When orthorhombic SiGe (Pmma, No. 51) is calculated with SCAN, the lowest q = 0 optical phonon frequency ν_opt (minus sign if imaginary) is 116.1 1/cm. We ran MEAM (force field) on ZrGa2-type TiAl2 (-1.2% uniaxial strain along [100]) and found that its volume per atom is 16.4 Å3/atom. When unstrained TiAl2 (Cmmm) is measured, the volume is 16.09 Å³/atom (diffraction). When cubic CuNi2O4 (Fd-3m, No. 227) (-0.8% biaxial strain in the (001) plane) is calculated with DFT-PBEsol, the volumetric mass density is 6.183 g/cm^3, the mean nearest-neighbor separation is 1.914 Å, the shortest center-to-vertex distance in the O coordination polyhedron is 1.911 Å and the maximum first-shell bond length around oxygen is 1.934 Å. We ran GLLB-SC on orthorhombic Al4P3As (Amm2, No. 38) (+2% biaxial strain in the (001) plane) and found that its hole effective mass mh* harmonically averaged over directions is 0.346 mₑ. We ran mBJ on orthorhombic BaSrHf2O6 (Imm2, No. 44) and found that its me* is 0.66 mₑ. We ran rev-vdW-DF2 on orthorhombic RbNb2O5 (Cmmm, No. 65) (-1.5% biaxial strain in the (001) plane) and found that its theoretical energy band gap is 0.00 eV. When YPd2Si2 (I4/mmm) is calculated with vdW-DF-cx, the volume per atom is 16.8 Å3/atom. When rocksalt PbTe (Fm-3m, No. 225) is calculated with HSE06@PBE, the theoretical energy band gap is 1.00 eV. In experiments on PbTe (Fm-3m), the band gap is 0.19 eV (rock salt, 4 K, earlier experiment). We ran DFT-PBE on tetragonal ScVSi2S2 (P4mm, No. 99) and found that its ΔEf is -0.82 eV/atom. We ran MEAM (force field) on rocksalt AlN (+2.4% shear strain between [001] and [110]) and found that its energy relative to the unstrained structure is 4.175 meV/atom and its shear stress σs is 6.525 GPa. When hexagonal GeO2 is calculated with DFT-PBE, the relative energy E_rel (reference: P3221 structure) is 0.00 meV/atom. When HfSn3S8 (C2/m) (+1% biaxial strain in the (100) plane) is calculated with r²SCAN+D3(BJ), the maximum first-shell bond length around sulfur is 2.597 Å and the out-of-plane strain normal to (100) is -0.718 %. When GaAlPSb (I212121) (+1.8% shear strain between [100] and [001]) is calculated with PBE0@PBE, the theoretical energy band gap is 1.63 eV. When antiperovskite La3InN is calculated with DFT-r2SCAN (remark: doubtful: it includes the strain energy of another functional's geometry), the ΔEf is -1.06 eV/atom. We ran DFT (LDA) on CdO (F-43m) (+1.5% biaxial strain in the (001) plane) and found that its volume per atom is 15.9 Å3/atom. In the lab, unstrained CdO (Fm-3m) shows a volume of 12.94 Å³/atom (diffraction). We ran DFT-r2SCAN on orthorhombic TaCuBr2F (Pmmm, No. 47) (remark: doubtful) and found that its lattice parameter c is 8.755 Å. When tetragonal ZrSe2 (P42/nmc, No. 137) is calculated with DFT-r2SCAN (remark: without LO-TO splitting), the maximum zone-center phonon frequency (no LO-TO splitting) is 237 1/cm. When CrMoN2 (Cm) (+2.4% biaxial strain in the (100) plane) is calculated with SevenNet-l3i5 (machine-learned potential), the energy relative to the unstrained structure is 19.44 meV/atom and the half-trace of the in-plane stress tensor (compression negative) is 13.89 GPa. We ran DFT-PBEsol on tetragonal Mn3PtC (P-4m2, No. 115) and found that its magnetic moment is 0.00 μ_B/atom. We ran DFT-PBE on orthorhombic Nb2O5 (Cmmm, No. 65) (-0.8% uniaxial strain along [100]) and found that its energy relative to the unstrained structure is 0.614 meV/atom and its σ_uniaxial (tensile > 0) is -1.750 GPa. We ran DFT-PBEsol on trigonal CdZnSe2 (P3m1, No. 156) (-1% uniaxial strain along [1-100]) and found that its volume per atom is 25.1 Å3/atom. We ran DFT-PBEsol on La2ScAlO6 (I4/m) and found that its me* is 0.67 mₑ. When orthorhombic TiSiO4 (Cmmm, No. 65) (+3% biaxial strain in the (001) plane) is calculated with rigid-ion Morse (force field), the energy relative to the unstrained structure is 20.45 meV/atom and the half-trace of the in-plane stress tensor (compression negative) is 10.71 GPa. We ran r²SCAN+rVV10 on orthorhombic Sc2AlN3 (Immm, No. 71) (+3% biaxial strain in the (001) plane) and found that its theoretical energy band gap is 0.87 eV. When monoclinic Sn2HfSiO8 (C2, No. 5) is calculated with MACE-MPA-0+D3(BJ) (machine-learned potential), the lowest q = 0 optical phonon frequency ν_opt (minus sign if imaginary) is 47.91 1/cm. When CuAu-ordered GaAlAs2 (+2% uniaxial strain along [001], other dimensions held) is calculated with HSE06@PBE, the theoretical minimum direct energy gap is 1.835 eV. When cubic TiAgGa2 (Fm-3m, No. 225) is calculated with AM05, the theoretical energy band gap is 0.00 eV. We ran DFT-PBEsol on monoclinic Sn3PbGe4Si4 (Cm, No. 8) (+1% uniaxial strain along [010]) and found that its electronic DOS in a window of about ±0.4 eV centered on the Fermi energy is 0.068 states/eV per atom, its energy relative to the unstrained structure is 0.708 meV/atom and its σ_uniaxial (tensile > 0) is 0.938 GPa. When NaAsTe2 (P4/mbm) (at 1.5 GPa) is calculated with DFT-PBEsol, the electronic DOS in a window of about ±0.2 eV centered on the Fermi energy is 0.603 states/eV per atom. We ran LDA+U on Cu2Ta2O7 (C2) and found that its maximum atom-resolved spin moment is 0.710 μB. When orthorhombic CsCuO2 (Cmcm, No. 63) (+0.75% biaxial strain in the (001) plane) is calculated with DFT-PBEsol (remark: doubtful), the hole effective mass mh* harmonically averaged over directions is 3.820 mₑ. We ran DFT-PBE on cubic Pb2SnTiO6 (Fm-3m, No. 225) (remark: doubtful) and found that its hole effective mass mh* harmonically averaged over directions is 0.833 mₑ.